Calculated properties

rhombohedral ordered AlP0.75Sb0.25 in R3m, No. 160, -1% uniaxial strain along [0001]
functional: PET-MAD-S 1.6+D3(BJ) (machine-learned potential)
volume: 22 Å³ per atom

monoclinic ordered Mg0.5Cd0.25Zn0.25Se in Pm, No. 6, +1% uniaxial strain along [100]
functional: PET-MAD-S 1.6 (machine-learned potential)
volume: 26 Å³ per atom

orthorhombic CuVSSe in Pmm2, No. 25, -0.5% biaxial strain in the (001) plane
functional: PBEsol
volume: 19 Å³ per atom

Bi2Cr2Mn2O9 in Pbam
functional: PBE+U
volume: 15 Å³ per atom

rhombohedral La2ScFeO6 in R-3, No. 148, at 10 GPa
functional: PET-OMat-S (machine-learned potential)
volume: 12 Å³ per atom

orthorhombic HfSi2O6 in C222, No. 21, at 2 GPa
functional: SevenNet-l3i5 (machine-learned potential)
volume: 17 Å³ per atom

CuAu-type IrNb
functional: PET-OMat-S (machine-learned potential)
volume: 16 Å³ per atom
measured: volume 15.66 Å³/atom (diffraction)

cubic KPb2 in Fd-3m, No. 227
functional: SevenNet-0 (machine-learned potential)
volume: 37 Å³ per atom
measured: KPb2 (P63/mmc): volume 34.44 Å³/atom (diffraction)

tetragonal Ru4Pt2NiAl7 in P4mm, No. 99, at 12 GPa
functional: r2SCAN
volume: 13 Å³ per atom

rhombohedral MgLa2TiO6 in R-3, No. 148
functional: PET-OMat-S (machine-learned potential)
volume: 12 Å³ per atom
measured: MgLa2TiO6 (P21/c): volume 12.10 Å³/atom (diffraction)

rhombohedral Ti2Mo2C3 in R3m, No. 160
functional: PBEsol
volume: 11 Å³ per atom

tetragonal Ti4CN in I-4m2, No. 119, -2% uniaxial strain along [100]
functional: LDA
volume: 12 Å³ per atom

LaPbAlNbO6 in F-43m, -1.5% biaxial strain in the (001) plane
functional: PBE
volume: 12 Å³ per atom

CsPbI2Br perovskite in P4/mmm, No. 123
functional: MACE-MPA-0 (machine-learned potential)
volume: 50 Å³ per atom
measured: CsPbI2Br (P21/m): volume 48.16 Å³/atom (295 K, diffraction)

trigonal lithium vanadium disulfide (LiVS2) in P-3m1, No. 164
functional: PBEsol
remark: doubtful
volume: 14 Å³ per atom
measured: volume 15.19 Å³/atom (diffraction)

wurtzite GaP in P63mc, -1.2% uniaxial strain along [11-20]
functional: rVV10
volume: 21 Å³ per atom
measured: unstrained GaP (F-43m): volume 20.24 Å³/atom (diffraction)